Calculated properties

We ran DFT-r2SCAN on TlNiO3 [Pnma, No. 62] and found that its states at Fermi level with spin-orbit coupling is 0.12 per eV per atom. When K4ThMo4O16 [I41/a] is calculated with DFT-r2SCAN, the volume is 17.8 Å³/atom. Experiment gives it a volume of 17.54 Å³/atom (293 K, diffraction). We ran DFT-r2SCAN on a (21-30)-oriented surface of 10H-ZnS (terminated by ZnS (out of Zn3S3) over half a plane of Zn4S4, Zn2S2 (out of Zn3S3) and Zn3S3) and found that its outer atoms move out from slab middle (Zn) is -0.51 Å and its outer atoms move out from slab middle (S) is 0.09 Å. When a vacancy on the Cd sublattice in stannite Cu2CdSnS4 (in the growth that favours it most) is calculated with r2SCAN with HSE06 band edges (remark: further charges may be stable), the formation energy with Fermi level at valence band top (charge 0) is 2.15 eV, the formation energy with Fermi level at valence band top (charge -1) is 2.24 eV and the formation energy with Fermi level at valence band top (charge -2) is 2.58 eV.